Calculated properties

AgAlS2 [P3m1] / LDA+U / computed widest gap in the density of states around E<sub>F</sub>: 1.595 eV / computed gap between the highest occupied and lowest unoccupied levels: 1.595 eV [measured: AgAlS2 (chalcopyrite, I-42d): band gap = 3.13 eV]
Br1 Cl2 Rb1 [P6<sub>3</sub>/mmc, #194] / DFT-LDA / computed widest gap in the density of states around E<sub>F</sub>: 2.238 eV / computed gap between the highest occupied and lowest unoccupied levels: 2.238 eV
Ca3 O1 Si1 [Imma, #74], S substituting for O, 1 of 6 replaced / HSE / computed widest gap in the density of states around E<sub>F</sub>: 0.849 eV / computed gap between the highest occupied and lowest unoccupied levels: 0.849 eV [measured: undoped Ca3 O1 Si1 (Imma): band gap = 0.87 eV (powder, diffuse reflectance)]
Ag1 Ga1 S1 Te1 [I2<sub>1</sub>2<sub>1</sub>2<sub>1</sub>, #24], Se substituting for Te, 1 of 8 replaced / DD-r2SCANH / computed widest gap in the density of states around E<sub>F</sub>: 1.746 eV / computed gap between the highest occupied and lowest unoccupied levels: 1.746 eV
N1 O2 Sr1 Ta1 [P4mm, #99] / HISS / computed widest gap in the density of states around E<sub>F</sub>: 3.327 eV / computed gap between the highest occupied and lowest unoccupied levels: 3.327 eV [measured: N1 O2 Sr1 Ta1 (perovskite, I4/mcm): optical gap = 2.1 eV (powder, 298 K, diffuse reflectance onset)]
orthorhombic strontium stannate [Pnma, #62], Br substituting for O (4-fold site), 1 of 24 replaced / HSE / computed widest gap in the density of states around E<sub>F</sub>: 2.791 eV / computed gap between the highest occupied and lowest unoccupied levels: 0.000 eV [measured: undoped SrSnO3 (Pnma): band gap = 3.9 eV (powder, 295 K, UV-Vis-NIR reflectance)]
Ag1 P1 S1 [Pnma, #62], Se substituting for S, 1 of 8 replaced / evGW@r2SCAN / computed widest gap in the density of states around E<sub>F</sub>: 0.747 eV / computed gap between the highest occupied and lowest unoccupied levels: 0.747 eV
Al10 As5 Ga2 Sb6 Si1 [Cm, #8], pair in the far arrangement / HSE / computed widest gap in the density of states around E<sub>F</sub>: 0.838 eV / computed gap between the highest occupied and lowest unoccupied levels: 0.000 eV
tetragonal scheelite BVO [I4<sub>1</sub>/a, #88], Pt substituting for vanadium, 1 of 4 replaced / vdW-DF-cx / computed widest gap in the density of states around E<sub>F</sub>: 1.032 eV / computed gap between the highest occupied and lowest unoccupied levels: 0.000 eV
tetragonal SrTiO3 [I4/mcm], V substituting for Sr, 1 in 8 / r²SCAN / computed widest gap in the density of states around E<sub>F</sub>: 1.416 eV / computed gap between the highest occupied and lowest unoccupied levels: 0.172 eV [measured: undoped SrTiO3 (perovskite, I4/mcm): band gap = 3.26 eV (single crystal, 3 K, optical absorption)]
PtSe [P42/m], neutral Pt interstitial, 32-atom cell / r2SCAN0 / computed widest gap in the density of states around E<sub>F</sub>: 0.691 eV / computed gap between the highest occupied and lowest unoccupied levels: 0.691 eV
ZrSn2S5Se [Cm] / r²SCAN / computed widest gap in the density of states around E<sub>F</sub>: 0.741 eV / computed gap between the highest occupied and lowest unoccupied levels: 0.741 eV
Al2 Ga2 N1 P3 [P3m1, #156] / r2SCAN+D3(BJ)-ATM / computed widest gap in the density of states around E<sub>F</sub>: 0.580 eV / computed gap between the highest occupied and lowest unoccupied levels: 0.580 eV
Fr1 Li1 Mg1 Te2 [I-4m2, #119], Rb substituting for Fr, 1 of 5 replaced / mTASK / computed widest gap in the density of states around E<sub>F</sub>: 4.488 eV / computed gap between the highest occupied and lowest unoccupied levels: 4.488 eV
monoclinic gadolinium oxyorthosilicate, Ga substituting for Si, 1 of 4 replaced / HISS / computed widest gap in the density of states around E<sub>F</sub>: 4.343 eV / computed gap between the highest occupied and lowest unoccupied levels: 2.430 eV / net spin magnetic moment per cell: 55 Bohr magnetons / largest local spin magnetic moment μ<sub>spin</sub>: 6.941 Bohr magnetons [measured: undoped Gd2SiO5 (P21/c): band gap = 5.95 eV]
Hf1 S8 Sn2 Zr1 [I-4m2, #119], neutral Hf self-interstitial, periodic cell with 24 atoms / DD-r2SCANH / computed widest gap in the density of states around E<sub>F</sub>: 0.501 eV / computed gap between the highest occupied and lowest unoccupied levels: 0.501 eV
Cl7 Mo2 O2 Tl1 [P-1, #2] / DFT-LDA / computed widest gap in the density of states around E<sub>F</sub>: 1.227 eV / computed gap between the highest occupied and lowest unoccupied levels: 0.265 eV
Hf2 Ni4 Sb4 Zr1 [I-42m, #121], Rh substituting for Ni, 1 of 16 replaced / GGA-PBEsol / computed widest gap in the density of states around E<sub>F</sub>: 0.535 eV / computed gap between the highest occupied and lowest unoccupied levels: 0.000 eV
Fr1 Hg1 Li1 S2 [I-4m2, #119], neutral Li vacancy, periodic cell with 25 atoms / HSE / computed widest gap in the density of states around E<sub>F</sub>: 2.095 eV / computed gap between the highest occupied and lowest unoccupied levels: 0.000 eV
Gd2 O4 Sr1 [Fd-3m, #227], neutral O vacancy, periodic cell with 28 atoms / HSE / computed widest gap in the density of states around E<sub>F</sub>: 3.140 eV / computed gap between the highest occupied and lowest unoccupied levels: 1.321 eV / net spin magnetic moment per cell: 56 Bohr magnetons / largest local spin magnetic moment μ<sub>spin</sub>: 6.932 Bohr magnetons
orthorhombic perovskite yttrium scandate, Te substituting for Sc, 1 of 8 replaced / r²SCAN (remark: doubtful: the cell may not be fully relaxed) / computed widest gap in the density of states around E<sub>F</sub>: 1.552 eV / computed gap between the highest occupied and lowest unoccupied levels: 0.604 eV [measured: YScO3 (phase not stated): band gap = 5.8 eV (film, co-sputtered on Ge)]
scandium bromide, 2D slab / HSE / computed widest gap in the density of states around E<sub>F</sub>: 4.463 eV / computed gap between the highest occupied and lowest unoccupied levels: 4.463 eV
Al2 Cl8 Ti1 [C2/c, #15] / r2SCAN+D3(BJ) / computed widest gap in the density of states around E<sub>F</sub>: 3.148 eV / computed gap between the highest occupied and lowest unoccupied levels: 1.092 eV
Cs1 F1 O7 P2 Si1 [P2<sub>1</sub>, #4], Sn substituting for P (site 2 of 2), 1 of 8 replaced / GGA-PBEsol / computed widest gap in the density of states around E<sub>F</sub>: 4.033 eV / computed gap between the highest occupied and lowest unoccupied levels: 0.000 eV